Computed values

[hybrid DFT (HSE06)] Si2CN4 in Aea2, +0.5% uniaxial strain along [010]: unit cell dimension a = 5.467 Å, unit cell dimension b = 13.97 Å, unit cell dimension c = 4.853 Å, density ρ = 2.226 g/cm3, average distance from each atom to its closest neighbor = 1.490 Å, minimum distance from N to its nearest neighbors = 1.200 Å [measured: Si2CN4 (Aea2): a = 5.44, b = 13.58, c = 4.81 Å (powder, diffraction, on the paper's own axes)]
[hybrid DFT (HSE06)] orthorhombic K4Li2AlGaP4 in I222, no. 23, at p = 4 GPa: unit cell dimension a = 5.950 Å, unit cell dimension b = 5.939 Å, unit cell dimension c = 14.19 Å, density ρ = 2.589 g/cm3, average distance from each atom to its closest neighbor = 2.687 Å, minimum distance from Ga to its nearest neighbors = 2.403 Å
[DFT (r2SCAN)] orthorhombic BaAlInPo4 in I222, no. 23: unit cell dimension a = 7.115 Å, unit cell dimension b = 8.746 Å, unit cell dimension c = 8.941 Å, density ρ = 6.656 g/cm3, average distance from each atom to its closest neighbor = 2.907 Å
[DFT (r2SCAN)] rhombohedral MgIrZn2O6 in R3, no. 146: unit cell dimension a = 5.168 Å, unit cell dimension c = 13.59 Å, density ρ = 7.025 g/cm3
[DFT (r2SCAN)] orthorhombic La2AgAuGa4 in Amm2, no. 38: unit cell dimension a = 6.708 Å, unit cell dimension b = 4.757 Å, unit cell dimension c = 10.61 Å, density ρ = 8.453 g/cm3, average distance from each atom to its closest neighbor = 2.787 Å
[DFT-PBEsol] orthorhombic MnAu5 in Pmmn, no. 59, biaxially strained by -1.2% in the (100) plane: unit cell dimension a = 3.961 Å, unit cell dimension b = 8.662 Å, unit cell dimension c = 5.773 Å, density ρ = 17.43 g/cm3, average distance from each atom to its closest neighbor = 2.815 Å, minimum distance from Mn to its nearest neighbors = 2.815 Å
[DFT-PBEsol] tetragonal Ti2Cu3 in I4/mmm, no. 139: unit cell dimension a = 3.090 Å, unit cell dimension c = 14.03 Å, density ρ = 7.101 g/cm3, average distance from each atom to its closest neighbor = 2.574 Å, minimum distance from Ti to its nearest neighbors = 2.602 Å, longest center-to-vertex distance in the Ti coordination polyhedron = 3.090 Å [measured: a = 3.13, c = 13.95 Å]
[DFT-PBEsol] tetragonal CoFe3Ni4 in P4/mmm, no. 123: unit cell dimension a = 2.452 Å, unit cell dimension c = 14.18 Å, density ρ = 8.986 g/cm3, average distance from each atom to its closest neighbor = 2.452 Å, minimum distance from Fe to its nearest neighbors = 2.452 Å, longest center-to-vertex distance in the Fe coordination polyhedron = 2.497 Å
[DFT (r2SCAN)] tetragonal Y2Rh5P2 in P4/mmm, no. 123: unit cell dimension a = 4.076 Å, unit cell dimension c = 8.682 Å, density ρ = 8.681 g/cm3, average distance from each atom to its closest neighbor = 2.495 Å
[DFT (r2SCAN)] cotunnite HfO2 in Pnma, +1.5% biaxial strain in the (001) plane: unit cell dimension a = 5.601 Å, unit cell dimension b = 3.349 Å, unit cell dimension c = 6.359 Å, density ρ = 11.72 g/cm3, average distance from each atom to its closest neighbor = 2.120 Å, minimum distance from Hf to its nearest neighbors = 2.118 Å [measured: unstrained HfO2 (phase not stated): density = 10.2 g/cm³]
[r²SCAN+rVV10] monoclinic SnGeSe2 in Pm, no. 6, -0.75% axial strain in the [010] direction: unit cell dimension a = 9.169 Å, unit cell dimension b = 3.939 Å, unit cell dimension c = 11.31 Å, density ρ = 5.680 g/cm3, average distance from each atom to its closest neighbor = 2.629 Å, minimum distance from Se to its nearest neighbors = 2.545 Å
[DFT (r2SCAN)] orthorhombic TaW3Cu2 in Cmmm, no. 65: unit cell dimension a = 3.255 Å, unit cell dimension b = 4.274 Å, unit cell dimension c = 12.87 Å, density ρ = 15.94 g/cm3, average distance from each atom to its closest neighbor = 2.645 Å, minimum distance from Cu to its nearest neighbors = 2.625 Å
[DFT-PBEsol] monoclinic Fe2Pd3Ni3 in Pm, no. 6, biaxially strained by -1.5% in the (001) plane: unit cell dimension a = 4.359 Å, unit cell dimension b = 2.596 Å, unit cell dimension c = 8.761 Å, density ρ = 10.42 g/cm3, average distance from each atom to its closest neighbor = 2.493 Å, minimum distance from Fe to its nearest neighbors = 2.446 Å
[DFT-PBEsol] monoclinic Ti3Se4 in C2/m, no. 12, at p = 2 GPa: unit cell dimension a = 13.26 Å, unit cell dimension b = 3.443 Å, unit cell dimension c = 6.343 Å, density ρ = 5.954 g/cm3, average distance from each atom to its closest neighbor = 2.528 Å, minimum distance from Ti to its nearest neighbors = 2.510 Å
[DFT (r2SCAN)] rhombohedral PbZn4Te5 in R-3m, no. 166, at p = 4 GPa: unit cell dimension a = 4.054 Å, unit cell dimension c = 50.44 Å, density ρ = 7.680 g/cm3, average distance from each atom to its closest neighbor = 2.844 Å, minimum distance from Pb to its nearest neighbors = 3.121 Å, longest center-to-vertex distance in the Pb coordination polyhedron = 3.121 Å
[DFT-PBEsol] Fe2WCSn in P4/mmm, -1% biaxial strain in the (001) plane: unit cell dimension a = 3.889 Å, unit cell dimension c = 4.117 Å, density ρ = 11.37 g/cm3, average distance from each atom to its closest neighbor = 2.128 Å, minimum distance from C to its nearest neighbors = 1.944 Å, longest center-to-vertex distance in the C coordination polyhedron = 2.059 Å
[DFT (r2SCAN)] tetragonal Y2Ga2Ge2N in I4/mmm, no. 139, at p = 2.5 GPa: unit cell dimension a = 4.225 Å, unit cell dimension c = 14.34 Å, density ρ = 6.184 g/cm3, average distance from each atom to its closest neighbor = 2.366 Å, minimum distance from Y to its nearest neighbors = 2.287 Å, longest center-to-vertex distance in the Y coordination polyhedron = 2.287 Å
[DFT (r2SCAN)] monoclinic SnGeSi3 in C2/m, no. 12: unit cell dimension a = 13.29 Å, unit cell dimension b = 4.035 Å, unit cell dimension c = 9.878 Å, density ρ = 3.952 g/cm3, average distance from each atom to its closest neighbor = 2.405 Å, conventional unit-cell parameter β = 119.0 °
[DFT (r2SCAN)] tetragonal Sr4CuAuAs2 in P4/mmm, no. 123, P4/mmm-ordered, unlike-pair fraction 67%: unit cell dimension a = 5.324 Å, unit cell dimension c = 7.704 Å, density ρ = 5.786 g/cm3, average distance from each atom to its closest neighbor = 3.284 Å
[DFT (r2SCAN)] orthorhombic Hf3TiPt6 in Amm2, no. 38, biaxially strained by -0.5% in the (001) plane: unit cell dimension a = 4.818 Å, unit cell dimension b = 4.820 Å, unit cell dimension c = 14.65 Å, density ρ = 17.12 g/cm3, average distance from each atom to its closest neighbor = 2.716 Å, minimum distance from Ti to its nearest neighbors = 2.662 Å
[DFT (r2SCAN)] trigonal Au4Ga3Bi3 in P3m1, no. 156, biaxially strained by +0.5% in the (0001) plane: unit cell dimension a = 4.476 Å, unit cell dimension c = 13.59 Å, density ρ = 11.44 g/cm3, average distance from each atom to its closest neighbor = 2.735 Å, minimum distance from Bi to its nearest neighbors = 2.857 Å, longest center-to-vertex distance in the Bi coordination polyhedron = 3.034 Å
[r²SCAN+D3(BJ)] Nb2GeSe2 in R-3m: unit cell dimension a = 3.624 Å, unit cell dimension c = 27.10 Å, density ρ = 6.729 g/cm3, average distance from each atom to its closest neighbor = 2.588 Å, minimum distance from Se to its nearest neighbors = 2.639 Å, longest center-to-vertex distance in the Se coordination polyhedron = 2.639 Å
[DFT-PBEsol] cubic TaRuCoGa in F-43m, no. 216, biaxially strained by +1% in the (111) plane: unit cell dimension a = 6.049 Å, density ρ = 12.32 g/cm3, average distance from each atom to its closest neighbor = 2.583 Å, minimum distance from Co to its nearest neighbors = 2.574 Å, longest center-to-vertex distance in the Co coordination polyhedron = 2.634 Å, perpendicular strain ε⊥ along the (111) normal = -0.799 %
[DFT (r2SCAN)] MoCo5 in Cmmm, +1.5% biaxial strain in the (100) plane: unit cell dimension a = 3.455 Å, unit cell dimension b = 11.10 Å, unit cell dimension c = 3.586 Å, density ρ = 9.434 g/cm3, average distance from each atom to its closest neighbor = 2.463 Å, minimum distance from Mo to its nearest neighbors = 2.490 Å